{"compound": "Mg4SSe2Te", "space_group": "C2/m, monoclinic", "method": "DFT (r2SCAN)", "ρ [g/cm³]": 4.052, "⟨d_NN⟩ [Å]": 2.693, "lattice constant a [Å]": 12.96, "lattice parameter b [Å]": 3.911, "c [Å]": 6.819, "conventional unit cell angle β [deg]": 100.2}
{"compound": "Ti2AgCu", "space_group": "P4mm", "system": "on the lattice of Hf2AgCu", "method": "hybrid DFT (HSE06)", "remark": "without LO-TO splitting", "highest-frequency Γ mode without LO–TO splitting [1/cm]": 253}
{"compound": "VZn3", "space_group": "Cmcm, orthorhombic", "method": "SevenNet-0 (machine-learned potential)", "E − E(Pm-3m) [meV per atom]": 22.06}
{"compound": "Na2PdO3", "space_group": "C2/m", "method": "DFT (PBEsol)", "electron effective mass [m₀]": 1.34}
{"compound": "Se2Ti", "space_group": "P2_1/c, monoclinic", "method": "DFT (PBEsol)", "minimum optical phonon frequency ω_min at the Γ point (imaginary modes negative) [1/cm]": 49.97}
{"compound": "CuZn3Te4", "space_group": "P-43m", "system": "+2% biaxial strain in the (110) plane", "method": "MACE-MPA-0 (machine-learned potential)", "minimum optical phonon frequency ω_min at the Γ point (imaginary modes negative) [1/cm]": 52.85}
{"compound": "AlN4Sc2Y", "space_group": "P4mm, tetragonal", "method": "MACE-MPA-0 (machine-learned potential)", "remark": "without LO-TO splitting", "highest-frequency Γ mode without LO–TO splitting [1/cm]": 718}
{"compound": "MoCuAl", "space_group": "Imma", "method": "hybrid DFT (HSE06)", "calculated E_gap [eV]": 0.00}
{"compound": "ordered AlP0.75Sb0.25", "space_group": "P3m1, trigonal", "method": "rMS-RPBEl", "formation energy from the elements [eV/atom]": -0.47}
{"compound": "O4Y2Zn", "space_group": "Fd-3m, cubic", "method": "DFT (PBEsol)", "electron effective mass [m₀]": 0.34}
{"compound": "NbW2", "space_group": "Cmmm, orthorhombic", "method": "DFT (r2SCAN)", "volume per atom [A^3/atom]": 16.5}
{"compound": "BeMg2ZnSeTe3", "space_group": "Amm2", "method": "LAK", "remark": "doubtful: it includes the strain energy of another functional's geometry", "formation energy from the elements [eV/atom]": -0.78}
{"compound": "Ag2SeTe2Ti", "space_group": "Cmc2_1, orthorhombic", "method": "PET-OMat-S (machine-learned potential)", "incompressibility [GPa]": 38}
{"compound": "CuMgZr", "space_group": "P4/nmm, tetragonal", "method": "r2SCAN+SOC", "electronic density of states near the Fermi level (within about 0.2 eV) [states/eV per atom]": 0.385}
{"compound": "AsNV2", "space_group": "P6_3/mmc, hexagonal", "method": "hybrid DFT (HSE06)", "calculated E_gap [eV]": 0.00}
{"compound": "S6SnTiZr", "space_group": "Cm, monoclinic", "system": "(001) plane strained biaxially by +1.6%, remaining dimensions unchanged", "method": "r2SCAN+D3(BJ)", "minimum optical phonon frequency ω_min at the Γ point (imaginary modes negative) [1/cm]": -40.87}
{"compound": "O3Sc2", "space_group": "R-3, rhombohedral", "system": "cell parameters taken from In2O3", "observed": "unstrained O3Sc2 (phase not stated): static permittivity 14 (single crystal, 298 K, 50 Hz to 50 kHz)", "method": "DFT (PBEsol)", "static dielectric constant ε_0": 33.9}
{"compound": "P2Pd2Sr", "space_group": "P4/mmm, tetragonal", "observed": "P2Pd2Sr (I4/mmm): volume 17.48 Å³/atom (diffraction)", "method": "r2SCAN-L", "volume per atom [A^3/atom]": 18.1}
{"compound": "HgBe2ZnS2Se2", "space_group": "Cmm2", "method": "evGW@r2SCAN", "calculated E_gap [eV]": 2.75}
{"compound": "AsAu2PSe8", "space_group": "C2, monoclinic", "method": "DFT (r2SCAN)", "calculated E_gap [eV]": 0.67}
{"compound": "Co2CuNb", "space_group": "Fm-3m, cubic", "system": "(001) plane strained biaxially by +1.5%, remaining dimensions unchanged", "method": "DFT (r2SCAN)", "⟨d_NN⟩ [Å]": 2.536, "minimum distance from Nb to its nearest neighbors [Å]": 2.536, "longest Nb–X distance (X = first-shell neighbor) [Å]": 2.536}
{"compound": "Al2Ga4N4PSb", "space_group": "Cm, monoclinic", "system": "ε_biax = -1.5% in the (100) plane", "method": "DFT (r2SCAN)", "longest N–X distance (X = first-shell neighbor) [Å]": 2.076, "lattice strain perpendicular to the (100) planes [%]": 0.717}
{"compound": "ordered Sn0.5Ge0.5O2", "space_group": "Pmmm, orthorhombic", "method": "hybrid DFT (HSE06)", "lattice constant a [Å]": 3.032, "lattice parameter b [Å]": 6.487, "c [Å]": 6.532, "ρ [g/cm³]": 6.601, "⟨d_NN⟩ [Å]": 1.942, "minimum distance from Sn to its nearest neighbors [Å]": 1.984}
{"compound": "NO2SrV", "space_group": "Ima2, orthorhombic", "method": "PET-OMAD-S (machine-learned potential)", "remark": "without LO-TO splitting", "highest-frequency Γ mode without LO–TO splitting [1/cm]": 941}
{"compound": "Ba2GaNbO6", "space_group": "Fm-3m", "system": "+1.5% biaxial strain in the (111) plane", "method": "optB88-vdW", "calculated direct band gap [eV]": 3.118}
{"compound": "InGa4P2Sb3", "space_group": "R3m", "method": "DFT (PBEsol)", "calculated E_gap [eV]": 0.00}
{"compound": "PtSnTe3S", "space_group": "P3m1", "method": "rev-vdW-DF2", "calculated E_gap [eV]": 0.00}
{"compound": "FeI4Li", "space_group": "I-4, tetragonal", "method": "PBEsol+U", "remark": "not the ground state", "highest spin moment of any atom [Bohr magnetons]": 3.826}
{"compound": "Si2TiW", "space_group": "P4mm, tetragonal", "system": "cell parameters taken from WMoSi2", "method": "DFT (PBEsol)", "300 K lattice-scattering resistivity in the basal plane [uOhm cm]": 12.57, "phonon contribution to the c-axis resistivity at 300 K [uOhm cm]": 40.92, "electron-phonon coupling strength λ": 0.375, "electronic mean free path at T = 300 K [nm]": 6.802}
{"compound": "AgSe3SrY", "space_group": "Cmcm, orthorhombic", "method": "hybrid DFT (HSE06)", "calculated E_gap [eV]": 2.15}
{"compound": "K2ThCl4IBr", "space_group": "Cm", "method": "MS0", "calculated E_gap [eV]": 4.42}
{"compound": "HfW2VC4", "space_group": "P4/mmm", "method": "PET-MAD-S 1.6 (machine-learned potential)", "formation energy from the elements [eV/atom]": -0.30}